{"formula": "Sn2Zr2SSe7", "sg": "Cm", "case": "-4.5% biaxial strain in the (100) plane", "xc": "PBE+D3(BJ)", "unit-cell parameter a [angstrom]": 25.50, "lattice constant b [angstrom]": 3.578, "c-axis length [angstrom]": 6.381, "density [g cm⁻³]": 5.900, "average nearest-neighbor distance ⟨d_NN⟩ [angstrom]": 2.638, "shortest S–neighbor distance in the first coordination shell [angstrom]": 2.488}
{"formula": "Gd5Co2In4", "sg": "Pbam", "xc": "PBE+U", "unit-cell parameter a [angstrom]": 8.063, "lattice constant b [angstrom]": 18.22, "c-axis length [angstrom]": 3.628}
{"formula": "monoclinic NbTe2", "case": "-0.8% biaxial strain in the (001) plane", "xc": "r²SCAN+D3(BJ)", "unit-cell parameter a [angstrom]": 14.54, "lattice constant b [angstrom]": 3.637, "c-axis length [angstrom]": 9.410, "density [g cm⁻³]": 7.419, "average nearest-neighbor distance ⟨d_NN⟩ [angstrom]": 2.737, "shortest Te–neighbor distance in the first coordination shell [angstrom]": 2.667, "measured": "NbTe2 (distorted 1T (1T') monoclinic, C2/m): a = 19.39, b = 3.642, c = 9.375 Å (300 K, X-ray diffraction, on the paper's own axes); unstrained NbTe2 (C2/m): density 7.6 g/cm³"}
{"formula": "ZrTaSiGe", "sg": "Pmmm", "xc": "DFT (PBE)", "unit-cell parameter a [angstrom]": 3.780, "lattice constant b [angstrom]": 4.878, "c-axis length [angstrom]": 7.622, "density [g cm⁻³]": 8.812, "average nearest-neighbor distance ⟨d_NN⟩ [angstrom]": 2.673, "shortest Si–neighbor distance in the first coordination shell [angstrom]": 2.658}
{"formula": "delafossite PdCoO2", "sg": "R-3m", "case": "-4.5% uniaxial strain along [1-100]", "xc": "DFT (PBEsol)", "unit-cell parameter a [angstrom]": 2.732, "c-axis length [angstrom]": 17.77, "density [g cm⁻³]": 8.306, "average nearest-neighbor distance ⟨d_NN⟩ [angstrom]": 1.891, "shortest O–neighbor distance in the first coordination shell [angstrom]": 1.859, "distance from oxygen to the furthest atom in its first coordination sphere [angstrom]": 1.986, "measured": "unstrained PdCoO2 (delafossite 3R, R-3m): a = 2.831, c = 17.746 Å (hexagonal setting, powder X-ray diffraction)"}
{"formula": "NbHfO4", "sg": "I41/amd", "xc": "DFT (PBE)", "unit-cell parameter a [angstrom]": 5.030, "c-axis length [angstrom]": 10.11, "density [g cm⁻³]": 8.712, "average nearest-neighbor distance ⟨d_NN⟩ [angstrom]": 2.176, "shortest Hf–neighbor distance in the first coordination shell [angstrom]": 2.189, "distance from hafnium to the furthest atom in its first coordination sphere [angstrom]": 2.189}
{"formula": "Al2GaIn2As5", "sg": "R3m", "xc": "DFT (PBEsol)", "unit-cell parameter a [angstrom]": 4.125, "c-axis length [angstrom]": 50.63, "density [g cm⁻³]": 4.861, "average nearest-neighbor distance ⟨d_NN⟩ [angstrom]": 2.486}
{"formula": "LuNi5", "sg": "P6/mmm", "xc": "DFT (PBE)", "unit-cell parameter a [angstrom]": 4.839, "c-axis length [angstrom]": 3.957, "density [g cm⁻³]": 9.694, "average nearest-neighbor distance ⟨d_NN⟩ [angstrom]": 2.483, "shortest Ni–neighbor distance in the first coordination shell [angstrom]": 2.420, "distance from nickel to the furthest atom in its first coordination sphere [angstrom]": 2.422, "measured": "a = 4.834, c = 3.969 Å (diffraction)"}
{"formula": "PbSrTa2O6", "sg": "P4/mmm", "case": "+0.75% biaxial strain in the (110) plane", "xc": "r2SCAN meta-GGA", "unit-cell parameter a [angstrom]": 4.035, "c-axis length [angstrom]": 8.170, "density [g cm⁻³]": 9.397, "average nearest-neighbor distance ⟨d_NN⟩ [angstrom]": 2.184, "shortest O–neighbor distance in the first coordination shell [angstrom]": 2.018, "distance from oxygen to the furthest atom in its first coordination sphere [angstrom]": 2.066}
{"formula": "Mn2ScInO6", "sg": "P-3m1", "case": "-1.2% biaxial strain in the (0001) plane", "xc": "DFT (PBEsol)", "unit-cell parameter a [angstrom]": 3.310, "c-axis length [angstrom]": 11.64, "density [g cm⁻³]": 5.495, "average nearest-neighbor distance ⟨d_NN⟩ [angstrom]": 1.957, "shortest O–neighbor distance in the first coordination shell [angstrom]": 1.895, "distance from oxygen to the furthest atom in its first coordination sphere [angstrom]": 1.926}
{"formula": "ordered Ga1.5Al0.5O3", "sg": "Cm", "case": "-1% uniaxial strain along [010]", "xc": "DFT (PBEsol)", "unit-cell parameter a [angstrom]": 12.21, "lattice constant b [angstrom]": 2.976, "c-axis length [angstrom]": 5.774, "density [g cm⁻³]": 5.416, "average nearest-neighbor distance ⟨d_NN⟩ [angstrom]": 1.856, "shortest Ga–neighbor distance in the first coordination shell [angstrom]": 1.833}
{"formula": "EuBi3", "sg": "P4/mmm", "case": "-0.75% biaxial strain in the (001) plane", "xc": "DFT (PBEsol)", "remark": "doubtful: the k-mesh, or the interpolation on it, may be too coarse", "unit-cell parameter a [angstrom]": 4.859, "c-axis length [angstrom]": 5.031, "average nearest-neighbor distance ⟨d_NN⟩ [angstrom]": 3.436, "shortest Bi–neighbor distance in the first coordination shell [angstrom]": 3.436, "distance from bismuth to the furthest atom in its first coordination sphere [angstrom]": 3.497}